luberoite (Pt₅Se₄) by r2SCAN → compression modulus 144 GPa
Mg₂Rh₅SiB₂ (No. 127) by r2SCAN → compression modulus 219 GPa
RhTi₁₅S₃₂ (No. 160) by r2SCAN → compression modulus 53 GPa
LiScSiO₄ (No. 62) by r2SCAN+rVV10 → compression modulus 114 GPa; vs lab value: bulk modulus 118 GPa (olivine, single crystal, 300 K, isothermal, K' fixed at 4, high-pressure X-ray diffraction)
Ga₂SbTe₃ (No. 71) by r2SCAN+rVV10 → compression modulus 49 GPa
TbRhSb (No. 62) by r2SCAN → compression modulus 121 GPa
ordered CdTe₀.₂₅Se₀.₂₅S₀.₅ (No. 82) by r2SCAN+rVV10 → compression modulus 55 GPa
InNb₃O₉ (No. 4) by r2SCAN → compression modulus 99 GPa
CuIn₂AsTe₂ (No. 119) by r2SCAN+rVV10 → compression modulus 55 GPa
Hf₃Zr₂Ni₂ (No. 15) by r2SCAN → compression modulus 122 GPa
KSi₂P₃ (No. 15) by r2SCAN → compression modulus 46 GPa
TiNiCu (I4mm) by r2SCAN → compression modulus 175 GPa
zircon-type yttrium arsenate by r2SCAN → compression modulus 140 GPa; vs lab value: bulk modulus 142 GPa (zircon, powder, 300 K, high-pressure XRD)
Li2AgIn2 (R-3m) by r2SCAN → compression modulus 49 GPa
Mg₂Ir₅B₂As (No. 127) by r2SCAN → compression modulus 231 GPa
AlS (aluminum monosulfide) (No. 166) by r2SCAN+rVV10 → compression modulus 35 GPa